With HSE06, we obtain for La2ScInO6 (P21/c) an electron effective mass m* of 0.55 m0.
Calculations on Sr2NaO2I (#166) with SevenNet-l3i5 (machine-learned potential) yield a bulk elastic modulus of 38 GPa.
Calculations on zinc-blende beryllium sulfide ((111)-plane biaxial strain: -1.5%) with HSE06+BSE yield a BSE refractive index at 589 nm of 2.519.
Calculations on tetragonal CsAuBr3 perovskite (I4/mmm) (-0.8% biaxial strain in the (001) plane) with r2SCAN yield a unit-cell edge length a of 7.733 angstrom, a lattice parameter c of 11.51 angstrom, a crystallographic density D_x of 5.499 g/cc, an average nearest-neighbour interatomic distance of 2.758 angstrom, a shortest center-to-vertex distance in the Au coordination polyhedron of 2.449 angstrom and a largest Au–ligand distance in the first coordination shell of 2.490 angstrom. Experiment gives unstrained CsAuBr3 (tetragonal distorted perovskite, I4/mmm) a = 7.787 Å (single crystal, 298 K, single-crystal X-ray diffraction).
With rev-vdW-DF2, we obtain for Cd2SSe (R-3m) a calculated bandgap of 0.00 eV.
Calculations on Cu2CdSnS2Se2 (#5) with HSE06 yield a cell volume per atom of 23.1 Å³/atom.
Calculations on BiAlF6 (#148) with SevenNet-0 (machine-learned potential) yield a lowest zone-center optical phonon frequency (negative if imaginary) of 86.35 cm-1.
With r2SCAN, we obtain for KAg3HgC6N6 (#149) (remark: doubtful: it relaxed to a cell whose proportions differ from the given one's by over 8%) a formation energy from the elements of 0.29 eV per atom.
Calculations on FeIn4 (Im-3m) with PBEsol yield a bulk elastic modulus of 70 GPa.
Calculations on InGaSe2 (Imma) with PET-OMat-S (machine-learned potential) yield a largest normal-mode wavenumber at the simulation cell's Brillouin-zone center of 153.7 cm-1 and a ΔE vs. P4/mmm order of -11.77 meV atom⁻¹.
Calculations on MoCuAl2 (P4/mmm) (+2.4% biaxial strain in the (100) plane) with WC yield a calculated bandgap of 0.00 eV.
With PBEsol+DMFT, we obtain for VW3Se8 (Pmm2) (-0.5% biaxial strain in the (010) plane) a largest persistent d-electron local moment in the paramagnet of 0.375 μB, a largest instantaneous d-shell magnetic moment of 1.847 μB and a quasiparticle mass enhancement factor m*/m_b of 1.252.
Calculations on ZnSn2O5 (#15) with PBEsol (remark: doubtful) yield an orientationally averaged effective hole mass (harmonic average) of 1.893 m0.
With PBEsol, we obtain for MnPtCu2 (#139) (FM configuration) a unit-cell edge length a of 3.693 angstrom, a lattice parameter c of 7.522 angstrom, a crystallographic density D_x of 12.21 g/cc and an average nearest-neighbour interatomic distance of 2.611 angstrom.
Calculations on GaAl6P2As5 (#44) with LAK yield a calculated lowest direct bandgap of 2.114 eV.
Calculations on InNi5 (#189) with PBEsol yield a crystallographic density D_x of 9.560 g/cc, an average nearest-neighbour interatomic distance of 2.487 angstrom, a unit-cell edge length a of 4.460 angstrom, a lattice parameter c of 4.116 angstrom and a mean In-site bond distance (CN = 12) of 2.604 angstrom.
Calculations on C3H20N4O10 (#42) (at 3 gigapascals) with rVV10 (remark: without LO-TO splitting) yield an ω_max(Γ) of 3379 cm-1.
Calculations on Mg2SnSe4 (#227) with r2SCAN yield a formation energy from the elements of -0.97 eV per atom.
Calculations on 6H-Ba4Ta2O9 (#176) (uniaxial strain ε = +2.4% along [1-100]) with PBEsol yield a lowest zone-center optical phonon frequency (negative if imaginary) of 36.35 cm-1, an average high-frequency dielectric constant of 3.943 and a polarization-averaged long-wavelength refractive index of 1.986.
With LDA, we obtain for TiTaNbN3 (#156) (at 9 gigapascals) a density of electronic states g(E) within roughly 0.2 eV on either side of the Fermi level of 0.427 states/eV per atom.
Calculations on FeAsP (#10) with WC (remark: doubtful: the gap is so narrow that the bands may be inverted) yield an orientationally averaged effective hole mass (harmonic average) of 0.506 m0.
With GLLB-SC, we obtain for CdAl4As2P2S (#6) a calculated lowest direct bandgap of 2.731 eV.
Calculations on Cu2SiTe3 (#8) (Imm2 ordering) with LDA yield a density of electronic states g(E) within roughly 0.4 eV on either side of the Fermi level of 0.177 states/eV per atom.
Calculations on Zr12Al5TlN6 (#189) with r2SCAN yield a density of electronic states g(E) within roughly 0.4 eV on either side of the Fermi level of 0.370 states/eV per atom.